Simulation summary

At the revTPSS level, neutral interstitial H in ZrWAl6 (space group C2/m, No. 12) (biaxial ε_∥ = +1% on (001) ≡ {101}_tet, 24 atoms/cell) shows a DOS within ~0.4 eV of E_F of 0.317 states/eV per atom.

At the r²SCAN level, the (1 0 0) face of rutile (titanium dioxide) (film thickness 4.6 Å) shows an ionization potential of 8.39 eV. When TiO2 (P42/mnm) is measured, the ionisation energy is 8 eV ((110) face).